Cu3Au-type Mn3Ge, [001] axis strained uniaxially by -2.4% by DFT-r2SCAN -> density of electronic states g(E) within roughly 0.2 eV on either side of the Fermi level 0.609 states/eV per atom, mean Fermi speed 2.776 10⁵ m/s, spin polarization around the Fermi energy -42.76 %, largest on-site spin moment 3.240 Bohr magnetons, energy relative to the unstrained structure 3.581 meV/atom, uniaxial stress (tension positive) -3.398 GPa [experiment: unstrained Mn3Ge (Pm-3m): ordered moment 0.87 μB (powder, for Mn, saturation magnetisation per Mn)]
BaPd2Al3 in #191, with the lattice vectors of BaCu2Al3 by DFT-PBEsol -> density of electronic states g(E) within roughly 0.2 eV on either side of the Fermi level 0.677 states/eV per atom, ħω_p (directional average) 5.465 eV, basal-plane Drude plasma energy ħω_p 4.937 eV, Drude plasma energy ħω_p along the c axis 6.392 eV, (ρλ)_avg over directions 10.38 10⁻¹⁶ Ω m², resistivity–mean free path product in the basal plane 11.58 10⁻¹⁶ Ω m²